First-principles data

Calculations on a Cu2PSe4(101) slab (No. 121) (slab thickness = 9.7 Å) with optB86b-vdW yield a work function of 5.5 eV.
With r2SCAN, we obtain for germanium phosphide (No. 166) a calculated band gap of 0.0 eV. Experiment gives GeP (C2/m) a band gap of 0.9 eV.
With PBEsol, we obtain for Au_Pd in palladium tetrafluoride (No. 109) (1 out of 8) a substitution energy of 1.8 eV.
Calculations on a SnGe8C(11-20) slab (No. 160) (slab thickness = 3.9 Å) with HSE06 (remark: doubtful: it includes the strain energy of another functional's geometry) yield a surface energy of 0.6 J/m2.
With r²SCAN+rVV10, we obtain for a Pd3Pt2Fe4(001) slab (No. 12) (slab thickness = 15.3 Å) (remark: doubtful: it includes the strain energy of another functional's geometry) a surface energy of 2.3 J/m2.
With PBEsol, we obtain for RhTa6Sb (No. 115) a density of states within about 0.4 eV of the Fermi level of 0.755 states/eV per atom.
Calculations on Ge_P (site 1 of 2) in B7P2As3Sb2 (No. 160) (1 out of 6) with r2SCAN yield a lattice constant a of 3.441 Å, a lattice constant c of 59.03 Å, a mean distance from the doped site to its 4 nearest neighbours of 2.131 Å and a change in volume per atom of 0.534 %.
Calculations on a KRb2OCl(110) slab (No. 63) (slab thickness = 7.9 Å) with r2SCAN yield an electron affinity of 0.7 eV.
Calculations on neutral H_i in Zn2MgSeTe2 (No. 156) (simulation box of 24 atoms) with PBEsol (remark: doubtful) yield a net spin moment of the cell of 0.201 μB and a largest spin moment on one atom of 0.028 μB.
Calculations on the (010) surface of LaO2 (Amm2) (7.4 Å film) with LDA yield a calculated band gap of 1.4 eV.
Calculations on Te_Sb (site 4 of 4) in Al3In3As2Sb4 (No. 8) (with 25% tellurium) with HSE06 yield a calculated widest gap near the Fermi level of 0.323 eV and a calculated gap between filled and empty levels of 0.000 eV.
With r2SCAN, we obtain for indium niobate (No. 88) (remark: doubtful: the cell is unstable against strain in DFT) an elastic constant C11 of 267.0 GPa, an elastic constant C12 of 193.6 GPa, an elastic constant C13 of 91.07 GPa, an elastic constant C33 of 190.7 GPa and an elastic constant C44 of 9.11 GPa.
Calculations on a neutral Te vacancy (site 6 of 6) in Cd2HgZn3Te6 (Pm) (24-atom cell, from the pure elements) with MACE-MPA-0 (machine-learned potential) yield a formation energy of 1.6 eV.
With r2SCAN, we obtain for Sc substituting for Cd in chalcopyrite CdSiAs2 (I-42d) (1 in 8) (remark: doubtful: the moment doesn't fit the electron count, so bands are partly filled on this k-mesh) a net spin moment of the cell of 0.864 μB and a largest spin moment on one atom of 0.385 μB.
Calculations on a RhLaMgSi2(100) slab (No. 119) (slab thickness = 8.2 Å) with PBEsol yield a density of states within about 0.2 eV of the Fermi level of 0.671 states/eV per atom.
With r2SCAN, we obtain for a BiY4Mg3(11-20) slab (No. 166) (slab thickness = 13.3 Å) a mean distance to the nearest neighbour of 3.202 Å, a distance between the film's outermost nuclei of 11.27 Å and a shortest distance between two atoms of 3.110 Å.
Calculations on Bi_As (site 2 of 3) in Ga8PAs5Sb2 (No. 25) (1 out of 10) with HSE06 (remark: doubtful: it includes the strain energy of another functional's geometry) yield a substitution energy of 1.2 eV.
With r²SCAN+SOC, we obtain for the (10-10) surface of La6RuSn2 (P-62m) (21.8 Å film) a work function of 2.4 eV.
With r²SCAN+rVV10, we obtain for Ni_Bi in tetragonal zircon bismuth vanadate (No. 141) (1 out of 8) a net spin moment of the cell of 3 μB and a largest spin moment on one atom of 1.937 μB.
Calculations on an AlPt2Mn(110) slab (No. 123) (slab thickness = 12.1 Å) with PBEsol (remark: not the ground state) yield a magnetic moment of 1.1 μB/atom.
With HSE06+D3, we obtain for MoWS3Se (No. 10) a calculated smallest direct gap of 1.935 eV and a hole mass (harmonic mean over directions) of 0.764 m_e.
Calculations on a sheet of CoI3 (No. 148) (thickness of 3 layers) with LDA yield an ionization potential of 5.5 eV.
Calculations on a neutral K-on-Sn antisite (6-fold site) in KNaSn2Cl6 (R3) (30-atom cell) with PBEsol (remark: doubtful: the moment doesn't fit the electron count, so bands are partly filled on this k-mesh) yield a net spin moment of the cell of 0.556 μB and a largest spin moment on one atom of 0.130 μB.
Calculations on neutral N_i in MoTa3S7Se (No. 160) (36-atom simulation cell, with respect to the elemental phases) with HSE06+D3(BJ) (remark: doubtful: it includes the strain energy of another functional's geometry) yield a formation energy of 1.4 eV.